Calculated properties

ScPt2Zn (I4/mmm), -0.75% uniaxial strain along [100] by DFT (r2SCAN) (remark: without LO-TO splitting) → maximum zone-center phonon frequency (no LO-TO splitting) 271 cm^-1
hexagonal Ni₄PdSr (P-6m2, hexagonal) by PET-OMat-S (machine-learned potential) (remark: without LO-TO splitting) → maximum zone-center phonon frequency (no LO-TO splitting) 261 cm^-1
Nb3SeS5 (R3) by r²SCAN+D3(BJ) (remark: without LO-TO splitting) → maximum zone-center phonon frequency (no LO-TO splitting) 393 cm^-1
cubic HfMgPtZn (F-43m, cubic), (001) plane strained biaxially by +1.5% by DFT (r2SCAN) (remark: without LO-TO splitting) → maximum zone-center phonon frequency (no LO-TO splitting) 278 cm^-1
orthorhombic C₂Ge₂Pb₃Sn (Pmm2, orthorhombic), (001) plane strained biaxially by -0.8% by DFT (r2SCAN) (remark: without LO-TO splitting) → maximum zone-center phonon frequency (no LO-TO splitting) 471 cm^-1
rhombohedral CuGe₂InO₆ (R3, rhombohedral) by SevenNet-0 (machine-learned potential) (remark: without LO-TO splitting) → maximum zone-center phonon frequency (no LO-TO splitting) 669 cm^-1
tetragonal AlCu₂Ni (I4/mmm, tetragonal) by DFT (PBEsol) (remark: without LO-TO splitting) → maximum zone-center phonon frequency (no LO-TO splitting) 312 cm^-1
stannite Ag₂CdSe₄Sn, (110) plane strained biaxially by +3% by DFT (r2SCAN) (remark: without LO-TO splitting) → maximum zone-center phonon frequency (no LO-TO splitting) 221 cm^-1
AgCu2SbTe4 (I-42m) by DFT (PBEsol) (remark: without LO-TO splitting) → maximum zone-center phonon frequency (no LO-TO splitting) 185 cm^-1
half-Heusler AsIrTi (F-43m, cubic), external pressure of 2 GPa by DFT (PBEsol) (remark: without LO-TO splitting) → maximum zone-center phonon frequency (no LO-TO splitting) 261 cm^-1
cubic AlAsNi (F-43m, cubic), using the NiAlP cell parameters by PET-OMat-S (machine-learned potential) (remark: without LO-TO splitting) → maximum zone-center phonon frequency (no LO-TO splitting) 326 cm^-1
tetragonal HfSe₄Si (I4₁/amd, tetragonal) by r²SCAN+D3(BJ) (remark: without LO-TO splitting) → maximum zone-center phonon frequency (no LO-TO splitting) 479 cm^-1
cubic La₃NiO (Pm-3m, cubic) by DFT (PBEsol) (remark: without LO-TO splitting) → maximum zone-center phonon frequency (no LO-TO splitting) 412 cm^-1
cubic CuHfNbTa (F-43m, cubic) by SevenNet-l3i5 (machine-learned potential) (remark: without LO-TO splitting) → maximum zone-center phonon frequency (no LO-TO splitting) 153 cm^-1
Ti3Pt3Sn2Si (P3m1) by PET-OMat-S (machine-learned potential) (remark: without LO-TO splitting) → maximum zone-center phonon frequency (no LO-TO splitting) 317 cm^-1
trigonal AgS₂Y (P-3m1, trigonal) by DFT (r2SCAN) (remark: without LO-TO splitting) → maximum zone-center phonon frequency (no LO-TO splitting) 280 cm^-1
cubic AsAuCa₂ (Fm-3m, cubic) by DFT (PBEsol) (remark: without LO-TO splitting) → maximum zone-center phonon frequency (no LO-TO splitting) 195 cm^-1
CsKPdO2 (C2/m), on the lattice of KRbPdO2 by hybrid DFT (HSE06) (remark: without LO-TO splitting) → maximum zone-center phonon frequency (no LO-TO splitting) 552 cm^-1
tetragonal AlCuTi₂ (P4/mmm, tetragonal) by SOGGA11 (remark: without LO-TO splitting) → maximum zone-center phonon frequency (no LO-TO splitting) 330 cm^-1
orthorhombic BiNi₆Sb (Cmmm, orthorhombic) by hybrid DFT (HSE06) (remark: doubtful: it relaxed to a cell whose proportions differ from the given one's by over 8%; without LO-TO splitting) → maximum zone-center phonon frequency (no LO-TO splitting) 246 cm^-1
cubic Pt₃V (Pm-3m, cubic) by PET-OMat-S (machine-learned potential) (remark: without LO-TO splitting) → maximum zone-center phonon frequency (no LO-TO splitting) 174 cm^-1
orthorhombic N₃VZr₂ (Immm, orthorhombic) by MACE-MPA-0 (machine-learned potential) (remark: without LO-TO splitting) → maximum zone-center phonon frequency (no LO-TO splitting) 526 cm^-1
TaRhPt (Imm2) by hybrid DFT (HSE06) (remark: doubtful: it relaxed to a cell whose proportions differ from the given one's by over 8%; without LO-TO splitting) → maximum zone-center phonon frequency (no LO-TO splitting) 208 cm^-1
cubic Au₂GaMn (Fm-3m, cubic), using the MnCu₂Ga cell parameters by DFT (PBEsol) (remark: without LO-TO splitting) → maximum zone-center phonon frequency (no LO-TO splitting) 282 cm^-1
wolframite InO₄Ta (P2/c, monoclinic), (001) plane strained biaxially by -1% by DFT (PBEsol) (remark: without LO-TO splitting) → maximum zone-center phonon frequency (no LO-TO splitting) 814 cm^-1 [lab value: unstrained InO4Ta (P2/c): highest zone-centre phonon = 829 cm⁻¹ (powder, Raman scattering)]
MgHfNi4 (F-43m) by DFT (PBEsol) (remark: without LO-TO splitting) → maximum zone-center phonon frequency (no LO-TO splitting) 367 cm^-1
tetragonal Cu₂MgTa (P4/mmm, tetragonal), using the MgTaRu₂ cell parameters by DFT (PBEsol) (remark: without LO-TO splitting) → maximum zone-center phonon frequency (no LO-TO splitting) 279 cm^-1
tetragonal Au₃PdTi₂ (P4mm, tetragonal) by hybrid DFT (HSE06) (remark: without LO-TO splitting) → maximum zone-center phonon frequency (no LO-TO splitting) 270 cm^-1
trigonal PtTe₂ (P-3m1, trigonal), (0001) plane strained biaxially by -0.8% by rev-vdW-DF2 (remark: without LO-TO splitting) → maximum zone-center phonon frequency (no LO-TO splitting) 168 cm^-1
cubic Ge₂Ni (Fm-3m, cubic) by DFT (LDA) (remark: without LO-TO splitting) → maximum zone-center phonon frequency (no LO-TO splitting) 209 cm^-1
ceria (CeO₂) (Fm-3m, cubic), +4.5% [001]/[110] shear strain by DFT (r2SCAN) (remark: without LO-TO splitting) → maximum zone-center phonon frequency (no LO-TO splitting) 437 cm^-1 [lab value: unstrained CeO2 (cubic fluorite, Fm-3m): highest zone-centre phonon = 464 cm⁻¹ (ceramic, 300 K, Raman scattering)]
cubic CCo₃Pd (Pm-3m, cubic) by HISS (remark: without LO-TO splitting) → maximum zone-center phonon frequency (no LO-TO splitting) 713 cm^-1